DFT results

Task: estimate the r2SCAN+rVV10 result for BaY2O2(100) surface (I4/mmm, #139) (film thickness 7.9 Å).
Answer: calculated Eg 0.0 eV

Q: What does r2SCAN give for the neutral In vacancy (Vac_In) in V6MnIn (Pm-3, #200) (32 atoms per supercell)?
A: The average outward movement of the atoms coordinating the defect site is -0.085 angstrom and the max. displacement of host atoms is 0.086 angstrom.

Q: What does HISS give for the (100) surface of B5As3Sb2 (C2) (11.7 Å film) (remark: doubtful: it includes the strain energy of another functional's geometry)?
A: The surface energy σ is 2.0 J m-2.

Task: estimate the r2SCAN result for neutral interstitial Ba (Ba_i) in Ba2Mg3AlGe4 (P-4m2, #115) (30 atoms per supercell).
Answer: electronic density of states near the Fermi level (within about 0.4 eV) 0.195 states/eV per atom

Task: estimate the PBEsol+D3(BJ) result for substitutional Ga on the In site (Ga_In) (site 1 of 4) in a sheet of In4Se3S (25% Ga substitution).
Answer: VBM depth below vacuum 6.0 eV

Task: estimate the PBEsol result for substitutional B on the C site (B_C) (site 7 of 8) in W3Si5C8 (Pm, #6) (1/16 substitution).
Answer: substitution energy E_sub 0.6 eV

Q: What does r2SCAN+D3(BJ) give for the neutral Se vacancy (V_Se) (site 3 of 4) in TaSn2S2Se4 (P3m1, #156) (36 atoms per supercell)?
A: The average outward movement of the atoms coordinating the defect site is -0.016 angstrom and the max. displacement of host atoms is 0.617 angstrom.

Q: What does PBEsol give for a neutral Mo vacancy (next to 6 Te) in TaMoSe2Te2 (P3m1) (36-atom cell)?
A: The electronic density of states near the Fermi level (within about 0.4 eV) is 0.649 states/eV per atom.

Q: What does r2SCAN+SOC give for SnSi7 (P21/m, #11)?
A: The electronic density of states near the Fermi level (within about 0.4 eV) is 0.111 states/eV per atom.

Q: What does SevenNet-0 (machine-learned potential) give for Y2Pd2Al (P4/mbm, #127) (remark: without LO-TO splitting)?
A: The highest-frequency Γ mode without LO–TO splitting is 186 cm⁻¹.

Q: What does PBEsol give for NbPd7 (Fmmm, #69)?
A: The atomic volume is 15 Å^3/atom.

Task: estimate the r2SCAN result for triclinic iridium ditelluride(001) surface (P-1, #2) (film thickness 8.5 Å).
Answer: workfunction 5.0 eV
As measured, IrTe2 (P-3m1) has a work function of 5.3 eV (single crystal, (001) face, 298 K, photoemission secondary-electron edge).

Task: estimate the SCAN+rVV10 result for CdPbS2 (P4/mmm).
Answer: electronic density of states near the Fermi level (within about 0.4 eV) 0.114 states/eV per atom and mixing energy relative to PbS and CdS in the Fm-3m structure 77.77 meV atom⁻¹

Q: What does HSE06 give for V12Al3Sn (Fm-3, #202)?
A: The formation energy from the elements is -0.2 eV/atom.

Q: What does PBEsol give for InGeI3 (Cmcm, #63)?
A: The hole effective mass (harmonic mean over directions) is 0.646 mₑ, the Voigt–Reuss–Hill shear modulus is 10.54 GPa, the Young's modulus E in the Hill approximation is 27.60 GPa, the Poisson's ratio (Voigt–Reuss–Hill average) is 0.309 and the polycrystalline longitudinal sound velocity is 2.635 km s⁻¹.

Task: estimate the HSE06 result for Cd7HgS7Se (Cm, #8).
Answer: calculated widest gap in the density of states around EF 1.815 eV and calculated energy gap between occupied and unoccupied states 1.815 eV